crystal, space group, system, functional, remark, result, measured
Zn₄SSe₃, "P-43m, cubic", at 2 GPa, r²SCAN, -, a 5.544 angstrom; crystal density 5.170 g/cm³; mean NN distance 2.368 angstrom; shortest bond length from S to its first coordination sphere 2.334 angstrom; largest S–ligand distance in the first coordination shell 2.334 angstrom; volume strain εV -2.748 %, -
2H-MoTe₂, "P6₃/mmc, hexagonal", under uniaxial strain of +0.5% in the [11-20] direction, rev-vdW-DF2, without LO-TO splitting, highest-frequency Γ mode without LO–TO splitting 283 cm⁻¹, unstrained MoTe2 (P63/mmc): highest zone-centre phonon = 290 cm⁻¹ (micro-Raman)
Sn₂ScY, "Amm2, orthorhombic", -, LDA, -, volume per atom 24.1 A^3/atom, -
PdCuZn, I4mm, on the lattice of PdAuZn, r2SCAN+rVV10, -, density of states N(E) averaged over approximately EF ± 0.2 eV 0.325 states/eV per atom; mean Fermi velocity ⟨vF⟩ 7.798 10⁵ m/s, -
InNi₆W, "P4/mmm, tetragonal", -, PET-OMat-S (machine-learned potential), -, B0 186 GPa, -
Ta₂Nb₂TiN₅, "P3m1, trigonal", -, r2SCAN+SOC, -, volume per atom 10.6 A^3/atom, -
NbTiMg₂O₆, "R3, rhombohedral", -, r²SCAN, -, net magnetization 0.10 Bohr magnetons per atom, -
Au₂CuLa₄Ge, "Pmm2, orthorhombic", -, optB88-vdW, doubtful: it includes the strain energy of another functional's geometry, E_f -0.63 eV/atom, -
NaHS, "I4/m, tetragonal", "biaxial ε∥ = +1.2%, (001) plane", G0W0+BSE, -, n(589 nm) with excitonic effects 1.954, -
Zn₂CdSe₂Te, "P3m1, trigonal", -, r²SCAN, -, E_f -0.66 eV/atom, -
YHS₂, "Pmn2₁, orthorhombic", -, optB88-vdW, -, volume per atom 21.4 A^3/atom, -
TiAl3-type InPd₃, "I4/mmm, tetragonal", -, rev-vdW-DF2, -, theoretical energy band gap 0.00 eV, -
ScYO₃, "P2₁/m, monoclinic", -, RS-DDH, -, theoretical min. direct gap 6.415 eV, -
GaInSe₂, "P3m1, trigonal", applied [11-20]–[0001] shear of +3%, r2SCAN+rVV10, -, theoretical min. direct gap 0.870 eV, -
Mo₂TiTa, "Cmmm, orthorhombic", -, PET-OMat-S (machine-learned potential), -, E_f -0.07 eV/atom, -
SnSi₃, "Imm2, orthorhombic", "+1.6% [001] uniaxial strain, lateral dimensions fixed", CHGNet 0.3.0 (machine-learned potential), -, lowest optical phonon frequency at Γ (imaginary shown as negative) 46.42 cm⁻¹, -
orthorhombic WP, -, -, PBEsol, -, density of states N(E) averaged over approximately EF ± 0.2 eV 0.403 states/eV per atom, -
Zn₃Cd₂Se₃Te₂, "R3m, rhombohedral", "biaxial ε∥ = +0.5%, (11-20) plane", r²SCAN, -, lowest optical phonon frequency at Γ (imaginary shown as negative) 25.50 cm⁻¹, -
Ti₃La₆O₂, "I4/mmm, tetragonal", -, MACE-MPA-0 (machine-learned potential), -, volume per atom 26.7 A^3/atom, -
Rh2CuAl, P4/mmm, -, LDA (VWN), -, theoretical energy band gap 0.00 eV, -
Hg₃CdSTe₃, "Amm2, orthorhombic", "biaxial ε∥ = +1.6%, (001) plane", GAM, -, lowest optical phonon frequency at Γ (imaginary shown as negative) 18.65 cm⁻¹, -
Cs2SnCl5I, I4mm, on the lattice of Cs2GeCl5I, r²SCAN, -, mean NN distance 2.777 angstrom; average distance from the Sn site to its 5 nearest neighbors 2.462 angstrom, -
PtNiGe, "F-43m, cubic", -, PBEsol, -, density of states N(E) averaged over approximately EF ± 0.2 eV 0.564 states/eV per atom; mean Fermi velocity ⟨vF⟩ 5.166 10⁵ m/s, -
Sr6ZrO8, Fm-3m, at 2 GPa, PBEsol, -, volume per atom 16.8 A^3/atom, -